copper indium diselenide (CuInSe$_{2}$) in P$\bar{4}$m2, uniaxial [001] strain of +1% by optB88-vdW (remark: without LO-TO splitting) -> highest zone-center phonon 201 cm⁻¹; vs lab value: unstrained CuInSe2 (I-42d): highest zone-centre phonon = 212 cm⁻¹ (unpolarised far-infrared reflectivity)
ordered Sn$_{0.5}$Si$_{0.5}$O$_{2}$ in R$\bar{3}$m by MACE-MPA-0 (machine-learned potential) (remark: without LO-TO splitting) -> highest zone-center phonon 1086 cm⁻¹
BaCaSn$_{2}$O$_{6}$ in P4/mmm by rigid-ion Morse (force field) (remark: without LO-TO splitting) -> highest zone-center phonon 790 cm⁻¹
zinc-blende aluminium phosphide by PBE+D3(BJ) (remark: without LO-TO splitting) -> highest zone-center phonon 447 cm⁻¹; vs lab value: zone-centre TO phonon = 54.62 meV (zincblende, 300 K)
Sc$_{3}$AlB$_{2}$N$_{6}$ in Cm by PET-MAD-S 1.6 (machine-learned potential) (remark: without LO-TO splitting) -> highest zone-center phonon 1062 cm⁻¹
Bi$_{3}$Sb$_{3}$Se$_{4}$Te$_{5}$ in Cm by PET-OMat-S+D3(BJ) (machine-learned potential) (remark: without LO-TO splitting) -> highest zone-center phonon 171 cm⁻¹
Mn$_{6}$SSe$_{4}$Te in P3m1 by PET-OMat-S (machine-learned potential) (remark: without LO-TO splitting) -> highest zone-center phonon 279 cm⁻¹
RuNiSi$_{2}$ in P4/mmm by PBE (remark: without LO-TO splitting) -> highest zone-center phonon 428 cm⁻¹
ruthenium(IV) oxide (RuO$_{2}$) in P4$_{2}$/mnm, uniaxial [001] strain of +0.5% by GFN1-xTB (tight binding) (remark: without LO-TO splitting) -> highest zone-center phonon 535 cm⁻¹; vs lab value: unstrained RuO2 (rutile, P42/mnm): highest zone-centre phonon = 716 cm⁻¹ (single crystal, B2g, highest of Raman-active modes only, Raman scattering)
Co2AgCu2 in R-3m by PET-OMat-S (machine-learned potential) (remark: without LO-TO splitting) -> highest zone-center phonon 290 cm⁻¹
NaNbS$_{2}$ in P6$_{3}$/mmc, biaxially strained by +3% in the (10$\bar{1}$0) plane by revPBE (remark: without LO-TO splitting) -> highest zone-center phonon 385 cm⁻¹
LaCuTa2O7 in I-4m2 by SevenNet-l3i5 (machine-learned potential) (remark: without LO-TO splitting) -> highest zone-center phonon 817 cm⁻¹
Sb2S3 in R-3m, +1.5% biaxial strain in the (0001) plane by PBE+D3(BJ) (remark: without LO-TO splitting) -> highest zone-center phonon 278 cm⁻¹
3C-silicon carbide in F$\bar{4}$3m by PBEsol (remark: without LO-TO splitting) -> highest zone-center phonon 786 cm⁻¹; vs lab value: highest zone-centre phonon = 797.5 cm⁻¹ (3C (zinc blende), 292 K, FTIR reflectance)
Pb$_{3}$Si$_{2}$C in I$\bar{4}$m2 by PBE (remark: without LO-TO splitting) -> highest zone-center phonon 406 cm⁻¹
Zn$_{6}$SnO$_{8}$ in Fm$\bar{3}$m by SevenNet-l3i5 (machine-learned potential) (remark: without LO-TO splitting) -> highest zone-center phonon 543 cm⁻¹
TiNbSi$_{2}$ in P4/mmm by PBE (remark: without LO-TO splitting) -> highest zone-center phonon 383 cm⁻¹
ZrSnO$_{4}$ in P$\bar{4}$m2 by PET-OMAD-S (machine-learned potential) (remark: without LO-TO splitting) -> highest zone-center phonon 660 cm⁻¹
SnCO$_{4}$ in C2/m by SevenNet-0 (machine-learned potential) (remark: without LO-TO splitting) -> highest zone-center phonon 1078 cm⁻¹
antimony sulfobromide (SbSBr) in Pnma by PBE+D3(BJ) (remark: without LO-TO splitting) -> highest zone-center phonon 313 cm⁻¹
WTi3Si2Ge2 in Pm by MACE-MPA-0 (machine-learned potential) (remark: doubtful: it relaxed to a cell whose proportions differ from the given one's by over 8%; without LO-TO splitting) -> highest zone-center phonon 296 cm⁻¹
WMoS$_{2}$Se$_{2}$, ultrathin sheet, biaxially strained in plane by +3.2% by Stillinger-Weber (force field) (remark: without LO-TO splitting) -> highest zone-center phonon 483 cm⁻¹
InGaAlSb$_{3}$ in P3m1 by MACE-MPA-0 (machine-learned potential) (remark: without LO-TO splitting) -> highest zone-center phonon 285 cm⁻¹
NiGeC in F-43m, on the lattice of NiSiC by PBEsol (remark: without LO-TO splitting) -> highest zone-center phonon 334 cm⁻¹
Mn6GaSn in P-6m2 by PET-OMat-S (machine-learned potential) (remark: not the ground state; without LO-TO splitting) -> highest zone-center phonon 282 cm⁻¹
HfCrSb$_{2}$ in P$\bar{3}$m1 by SevenNet-l3i5 (machine-learned potential) (remark: not the ground state; without LO-TO splitting) -> highest zone-center phonon 190 cm⁻¹
Nb$_{2}$RuCu in P4/mmm by PET-OMat-S (machine-learned potential) (remark: without LO-TO splitting) -> highest zone-center phonon 220 cm⁻¹
CaSnO$_{2}$ in R3m by MACE-MPA-0 (machine-learned potential) (remark: without LO-TO splitting) -> highest zone-center phonon 444 cm⁻¹
α-Sn in Fd-3m, -0.8% uniaxial strain along [001] by GFN1-xTB (tight binding) (remark: without LO-TO splitting) -> highest zone-center phonon 215 cm⁻¹; vs lab value: Sn (alpha-Sn, diamond structure, Fd-3m): highest zone-centre phonon = 197 cm⁻¹ (film, Raman spectroscopy)
HfWO$_{5}$ in Amm2 by SevenNet-0 (machine-learned potential) (remark: without LO-TO splitting) -> highest zone-center phonon 879 cm⁻¹
Hf3Zn in Pmm2 by PBE (remark: without LO-TO splitting) -> highest zone-center phonon 152 cm⁻¹
CuAu-type In$_{0.5}$Ga$_{0.5}$As, biaxially strained by +0.75% in the (001) plane by vdW-DF-C09 (remark: without LO-TO splitting) -> highest zone-center phonon 233 cm⁻¹